Calculated properties

PW91 gives a neutral O vacancy (site 1 of 4) in ZrHf3O8 (Pmmm) (24-atom cell) a theoretical widest DOS gap near the Fermi level E_F of 2.373 eV and a theoretical energy separation between the highest filled and lowest empty states of 0.548 eV.

PBE+D3(BJ) predicts that an As substitutional on Se (AsSe) in CdZnSeTe (Pmm2, orthorhombic) (1 out of 8) has a theoretical widest DOS gap near the Fermi level E_F of 0.468 eV and a theoretical energy separation between the highest filled and lowest empty states of 0.000 eV.

PBEsol0 predicts that OsSi (R3) (under +1% of biaxial strain in the (111) plane) has a theoretical widest DOS gap near the Fermi level E_F of 1.947 eV and a theoretical energy separation between the highest filled and lowest empty states of 1.947 eV. In experiments on unstrained OsSi (cubic, P213), the band gap is 0.34 eV.

HSE06@PBE gives Si substituting for B in a sheet of BN (1 in 16) (remark: doubtful) a theoretical widest DOS gap near the Fermi level E_F of 2.692 eV.

r²SCAN predicts that an As substitutional on Te (AsTe) in CdZn3S2Te2 (Cmm2, orthorhombic) (As doping level: 25%) (remark: doubtful) has a theoretical widest DOS gap near the Fermi level E_F of 0.599 eV.

HSE06 gives a nanosheet of platinum disulphide a theoretical widest DOS gap near the Fermi level E_F of 2.680 eV and a theoretical energy separation between the highest filled and lowest empty states of 2.680 eV.

RPBE+D3 predicts that Cd substituting for Al in LiAlH4 (P-43m) (1 in 8) has a theoretical widest DOS gap near the Fermi level E_F of 3.482 eV and a theoretical energy separation between the highest filled and lowest empty states of 0.000 eV.

r²SCAN gives Ge6Si (C2/m, monoclinic) a theoretical widest DOS gap near the Fermi level E_F of 0.452 eV and a theoretical energy separation between the highest filled and lowest empty states of 0.452 eV.

PBEsol0 predicts that In2PAs (R3m, rhombohedral) has a theoretical widest DOS gap near the Fermi level E_F of 1.171 eV and a theoretical energy separation between the highest filled and lowest empty states of 1.171 eV.

HSE06@PBE predicts that a neutral Ge vacancy in GeO2 (P43212) (24-atom cell) (remark: doubtful) has a theoretical widest DOS gap near the Fermi level E_F of 2.352 eV. As measured, undoped GeO2 (rutile, P42/mnm) has a band gap of 4.68 eV (10 K, optical absorption).

PBEsol0 predicts that an In substitutional on Al (InAl) in CoAlO3 (R-3, rhombohedral) (1 out of 8) has a theoretical widest DOS gap near the Fermi level E_F of 4.935 eV and a theoretical energy separation between the highest filled and lowest empty states of 4.935 eV.

r²SCAN gives a neutral native P interstitial (P_i) in ZnPS3 (C2/m, monoclinic) (30-atom host supercell) a theoretical widest DOS gap near the Fermi level E_F of 1.689 eV and a theoretical energy separation between the highest filled and lowest empty states of 0.000 eV. As measured, undoped ZnPS3 (C2/m) has a band gap of 3.5 eV.

PBE predicts that GaAlN2 (P3m1, trigonal) has a theoretical widest DOS gap near the Fermi level E_F of 2.881 eV and a theoretical energy separation between the highest filled and lowest empty states of 2.881 eV.

PBE predicts that Fe substituting for Cr in a sheet of GeCrTe3 (1 in 6) has a theoretical widest DOS gap near the Fermi level E_F of 0.352 eV and a theoretical energy separation between the highest filled and lowest empty states of 0.352 eV.

HSE06@PBE predicts that Sn4S5Se3 (P1, triclinic) has a theoretical widest DOS gap near the Fermi level E_F of 1.279 eV and a theoretical energy separation between the highest filled and lowest empty states of 1.279 eV. In experiments on SnS1.25Se0.75 (alloy, P-3m1), the optical gap is 1.71 eV (300 K, piezoreflectance).

HSE06@PBE predicts that neutral Ge on the Si site (GeSi) (site 2 of 5) in GeSi5N8 (Pm, monoclinic) (28-atom host supercell) has a theoretical widest DOS gap near the Fermi level E_F of 5.667 eV and a theoretical energy separation between the highest filled and lowest empty states of 5.667 eV.

HSE06@PBE gives a neutral Cl-on-Br antisite in Na3Cl2Br (P-6m2) (24-atom cell) a theoretical widest DOS gap near the Fermi level E_F of 5.127 eV and a theoretical energy separation between the highest filled and lowest empty states of 5.127 eV.

PBE+D3(BJ) predicts that WMo3S5Se3 (Pm, monoclinic) has a theoretical widest DOS gap near the Fermi level E_F of 0.743 eV and a theoretical energy separation between the highest filled and lowest empty states of 0.743 eV.

HSEsol predicts that Mg3ZnO4 (P3m1, trigonal) has a theoretical widest DOS gap near the Fermi level E_F of 3.773 eV and a theoretical energy separation between the highest filled and lowest empty states of 3.773 eV.

PBE0 predicts that neutral Br on the I site (BrI) in Rb2BrI (P4/mmm, tetragonal) (32-atom host supercell) has a theoretical widest DOS gap near the Fermi level E_F of 5.816 eV and a theoretical energy separation between the highest filled and lowest empty states of 5.816 eV.

PBE predicts that a neutral native N interstitial (N_i) in ZrHf2N4 (Pm, monoclinic) (28-atom host supercell) has a theoretical widest DOS gap near the Fermi level E_F of 0.877 eV and a theoretical energy separation between the highest filled and lowest empty states of 0.762 eV.

PBE+D3 predicts that a neutral vacant P site (VP) in Al2PAs (R3m, rhombohedral) (28-atom host supercell) has a theoretical widest DOS gap near the Fermi level E_F of 1.049 eV and a theoretical energy separation between the highest filled and lowest empty states of 0.000 eV.

HSE06 gives a neutral vacant Sr site (VSr) in Sr2ZnMoO6 (I4/m, tetragonal) (30-atom host supercell) a theoretical widest DOS gap near the Fermi level E_F of 2.352 eV, a theoretical energy separation between the highest filled and lowest empty states of 0.942 eV, a net μ_spin per cell of 2 Bohr magnetons and a maximum atom-resolved spin moment of 0.669 Bohr magnetons. When undoped Sr2ZnMoO6 (I4/m) is measured, the band gap is 2.7 eV (powder, diffuse reflectance).

PBEsol gives Sb substituting for Cd in CdZnS2 (Cmc21) (under -2% of biaxial strain in the (10-10) plane (on the ordered crystal's own axes), 25% Sb) a theoretical widest DOS gap near the Fermi level E_F of 0.381 eV and a theoretical energy separation between the highest filled and lowest empty states of 0.000 eV.